compound  symmetry  case  theory  remark  IP [eV]  lab value
rock salt strontium sulfide  -  (001) surface plane, 17.7 Å thick  DFT-r2SCAN  -  4.71  -
rhombohedral indium monotelluride (InTe)  R3m  two-dimensional (2D) nanosheet, 3-layer  PBE+D3(BJ)  doubtful  4.79  -
rutile-type calcium bromide  P4_2/mnm  (001) surface plane, 8.8 Å thick  SCAN  -  6.93  -
orthorhombic ordered W0.5Mo0.5O3  Pmn2_1  two-dimensional (2D) nanosheet, 2-layer  DFT (LDA)  -  8.72  -
CdZnSe2  P3m1  (11-20) surface, 6.2 Å film  DFT-r2SCAN  -  6.09  -
M'-type yttrium tantalate  -  (010) surface plane, 5.4 Å thick  DFT-PBEsol  -  7.69  -
alpha-lithium aluminate  R-3m  (11-20) surface plane, 8.5 Å thick  revPBE  -  5.74  -
Si2GeSn  P3m1  (11-20) surface, 4.1 Å film, hydrogen-capped  DFT-PBE  -  5.38  -
trigonal MoSTe  P-3m1  two-dimensional (2D) nanosheet, 5-layer  LAK  doubtful  3.62  -
monoclinic niobium oxide diiodide (NbOI2)  C2  two-dimensional (2D) nanosheet, 3-layer  HSE06@PBE  -  5.48  -
Mg4H2O5  P-3m1  sheet, 1 layer  HSE06@PBE  -  4.98  -
BP  P63/mmc  sheet, 2 layers  DFT-r2SCAN  doubtful: the k-points may have missed a band edge, or a crossing of bands  5.36  -
Janus SSeSn  P3m1  two-dimensional (2D) nanosheet, 1-layer-thick film  HSE06@PBE  doubtful  6.77  -
Cu2SnS3  Cc  (010) surface, 11.6 Å film  PW91  -  4.84  Cu2SnS3 (Cc): ionisation energy 5.18 eV (powder, photoemission yield spectroscopy)
trigonal ordered Cd0.5Hg0.5Te  P3m1  (11-20) surface plane, 6.9 Å thick  PBE+D3(BJ)  -  5.19  -
trigonal zinc tin nitride (ZnSnN2)  P3m1  (11-20) surface plane, 5.1 Å thick  DFT-r2SCAN  -  5.54  -